{"formula": "NbSc2LiO6", "sg": "Pm", "xc": "SevenNet-0 (machine-learned potential)", "mean atomic volume [Å³/atom]": 14.2}
{"formula": "NiFeGe2", "sg": "Pmn2_1", "xc": "PET-OMat-S (machine-learned potential)", "mean atomic volume [Å³/atom]": 13.4}
{"formula": "indium", "sg": "Fm-3m", "xc": "PET-MAD-S 1.6 (machine-learned potential)", "mean atomic volume [Å³/atom]": 26.0, "expt.": "In (I4/mmm): volume 26.14 Å³/atom (diffraction)"}
{"formula": "BaSr5GaBiO2", "sg": "P4/mmm", "xc": "SevenNet-l3i5 (machine-learned potential)", "mean atomic volume [Å³/atom]": 29.1}